Computed values

[DFT-PBE] orthorhombic TiO2 (titania) (Pca2_1), at 6 GPa: computed smallest valence-to-conduction band gap at the same k-point = 2.740 eV [expt.: TiO2 (anatase, I41/amd) at ambient pressure: smallest direct gap = 3.98 eV (experiment quoted from earlier work)]
[HSE06@PBE] rhombohedral CdPbSSe (R3m), -2% biaxial strain in the (10-10) plane: computed smallest valence-to-conduction band gap at the same k-point = 1.361 eV
[HSE06@PBE] trigonal Al2AsP (P3m1), -3% uniaxial strain along [0001]: computed smallest valence-to-conduction band gap at the same k-point = 2.400 eV
[HSE06@PBE] ilmenite cadmium metastannate (R-3): computed smallest valence-to-conduction band gap at the same k-point = 2.521 eV [expt.: band gap = 3.07 eV (ilmenite)]